Formula; Symmetry; Case; Theory; Result; experiment
Sc3Bi2; R-3m; -; DFT-r2SCAN; "lattice constant a 6.593 Å; lattice constant c 21.64 Å; density 6.761 g/cm³; mean distance to the nearest neighbour 2.972 Å"; -
LaThN2I; P21/m; at 2 GPa; DFT-HSE06; "lattice constant a 7.375 Å; lattice constant b 4.254 Å; lattice constant c 8.273 Å; density 6.999 g/cm³; mean distance to the nearest neighbour 2.528 Å; shortest distance from La to its first shell of neighbours 2.377 Å"; -
Tl2Ga2S3Te; P3m1; -; r2SCAN+D3(BJ); "lattice constant a 3.902 Å; lattice constant c 16.29 Å; density 5.970 g/cm³; mean distance to the nearest neighbour 2.552 Å; shortest distance from Ga to its first shell of neighbours 2.432 Å; longest distance from Ga to its first shell of neighbours 2.625 Å"; -
Sr2CaO3; P-3m1, #164; (0001) plane strained biaxially by -0.5%; DFT-r2SCAN; "lattice constant a 3.551 Å; lattice constant c 8.791 Å; density 4.553 g/cm³; mean distance to the nearest neighbour 2.505 Å; shortest distance from Ca to its first shell of neighbours 2.458 Å; longest distance from Ca to its first shell of neighbours 2.458 Å"; -
RbK2TlBr4; P2/m, #10; -; DFT-r2SCAN; "lattice constant a 8.192 Å; lattice constant b 4.734 Å; lattice constant c 8.242 Å; density 3.786 g/cm³; mean distance to the nearest neighbour 3.323 Å; β of the conventional cell 109.3 °"; -
RuPSe; P21/c; at 3 GPa; DFT-r2SCAN; "lattice constant a 5.900 Å; lattice constant b 5.918 Å; lattice constant c 5.983 Å; density 7.242 g/cm³; mean distance to the nearest neighbour 2.378 Å; shortest distance from Se to its first shell of neighbours 2.378 Å"; RuPSe (arsenopyrite type, P21/c) at ambient pressure: density 7.14 g/cm³ (298 K, X-ray density)
Ti2AlC MAX phase; P63/mmc; -; DFT-r2SCAN; "lattice constant a 3.055 Å; lattice constant c 13.71 Å; density 4.037 g/cm³; mean distance to the nearest neighbour 2.299 Å"; a = 3.04, c = 13.6 Å (powder, XRD), density 4.1 g/cm³ (211 MAX phase)
Sr2TaNO3; Cmcm, #63; (010) plane strained biaxially by -3.6%; DFT-r2SCAN; "lattice constant a 12.05 Å; lattice constant b 5.946 Å; lattice constant c 5.513 Å; density 7.031 g/cm³; mean distance to the nearest neighbour 2.099 Å; shortest distance from Sr to its first shell of neighbours 2.355 Å"; -
TaVGa; Imma; +0.5% biaxial strain in the (100) plane; DFT-r2SCAN; "lattice constant a 4.923 Å; lattice constant b 5.074 Å; lattice constant c 7.291 Å; density 11.00 g/cm³; mean distance to the nearest neighbour 2.638 Å; shortest distance from V to its first shell of neighbours 2.462 Å"; -
ScGaN2; R-3m, #166; -; DFT-r2SCAN; "lattice constant a 3.118 Å; lattice constant c 14.87 Å; density 5.676 g/cm³; mean distance to the nearest neighbour 2.171 Å; shortest distance from Ga to its first shell of neighbours 2.155 Å; longest distance from Ga to its first shell of neighbours 2.155 Å"; -
La2Te2S; R-3m; -; r2SCAN+D3(BJ); "lattice constant a 4.486 Å; lattice constant c 30.56 Å; density 5.285 g/cm³; mean distance to the nearest neighbour 3.097 Å; mean distance from Te to its 3 nearest neighbours 3.089 Å"; -
K3TeH; Pm-3m, #221; -; DFT-HSE06; "lattice constant a 5.361 Å; density 2.650 g/cm³; mean distance to the nearest neighbour 2.902 Å"; a = 5.359 Å (powder X-ray diffraction)
InCl; Cmcm, #63; (001) plane strained biaxially by -0.75%; DFT-r2SCAN; "lattice constant a 4.264 Å; lattice constant b 12.27 Å; lattice constant c 4.477 Å; density 4.260 g/cm³; mean distance to the nearest neighbour 2.812 Å; shortest distance from Cl to its first shell of neighbours 2.812 Å"; unstrained InCl (red, Cmcm): density 4.18 g/cm³ (298 K)
MgAlIn2; I-4m2, #119; (001) plane strained biaxially by +1.5%; DFT-r2SCAN; "lattice constant a 4.433 Å; lattice constant c 9.098 Å; density 5.219 g/cm³; mean distance to the nearest neighbour 3.134 Å; shortest distance from Mg to its first shell of neighbours 3.134 Å; longest distance from Mg to its first shell of neighbours 3.176 Å"; -
Ta2NbC2; C2/c, #15; -; DFT-r2SCAN; "lattice constant a 5.448 Å; lattice constant b 9.326 Å; lattice constant c 5.450 Å; density 12.28 g/cm³; mean distance to the nearest neighbour 2.147 Å; β of the conventional cell 110.7 °"; -
KAuO2; Cmcm; -0.75% biaxial strain in the (001) plane; DFT-r2SCAN; "lattice constant a 4.200 Å; lattice constant b 11.90 Å; lattice constant c 6.022 Å; density 5.915 g/cm³; mean distance to the nearest neighbour 2.166 Å; shortest distance from O to its first shell of neighbours 2.005 Å"; unstrained KAuO2 (Pmmm): density 7.06 g/cm³ (X-ray powder diffraction)
Sc2InN3; Cmcm, #63; -; DFT-r2SCAN; "lattice constant a 4.562 Å; lattice constant b 13.66 Å; lattice constant c 4.551 Å; density 5.781 g/cm³; mean distance to the nearest neighbour 2.230 Å"; -
MgTiIrZn; F-43m, #216; -; DFT-r2SCAN; "lattice constant a 6.227 Å; density 9.070 g/cm³; mean distance to the nearest neighbour 2.697 Å"; -
CdInPSe; R3m; -; DFT-HSE06; "lattice constant a 4.232 Å; lattice constant c 21.05 Å; density 5.145 g/cm³; mean distance to the nearest neighbour 2.576 Å; mean distance from In to its 4 nearest neighbours 2.583 Å"; -
TaRh2Zn; Pmmm, #47; -; DFT-r2SCAN; "lattice constant a 2.933 Å; lattice constant b 3.432 Å; lattice constant c 5.802 Å; density 12.86 g/cm³; mean distance to the nearest neighbour 2.674 Å"; -
wolframite-type ScNbO4; P2/c; +2% uniaxial strain along [001]; DFT-r2SCAN; "lattice constant a 4.776 Å; lattice constant b 5.674 Å; lattice constant c 5.195 Å; density 4.763 g/cm³; mean distance to the nearest neighbour 1.949 Å; shortest distance from O to its first shell of neighbours 1.883 Å"; -
B8 AlAs; -; -; DFT-r2SCAN; "lattice constant a 3.761 Å; lattice constant c 5.901 Å; density 4.681 g/cm³; mean distance to the nearest neighbour 2.625 Å; shortest distance from Al to its first shell of neighbours 2.625 Å; longest distance from Al to its first shell of neighbours 2.625 Å"; AlAs (F-43m): density 3.72 g/cm³
wurtzite ZnS; P63mc; -4.5% uniaxial strain along [1-100]; DFT-r2SCAN; "lattice constant a 3.697 Å; lattice constant c 6.283 Å; density 4.216 g/cm³; mean distance to the nearest neighbour 2.308 Å; shortest distance from S to its first shell of neighbours 2.308 Å; longest distance from S to its first shell of neighbours 2.328 Å"; "unstrained ZnS (P63mc): a = 3.822, c = 6.27 Å (powder, X-ray diffraction); unstrained ZnS (wurtzite 2H, P63mc): density 4.084 g/cm³ (X-ray density)"
Hf4NiAl; I422, #97; -; DFT-PBEsol; "lattice constant a 6.697 Å; lattice constant c 4.928 Å; density 12.02 g/cm³; mean distance to the nearest neighbour 2.699 Å"; -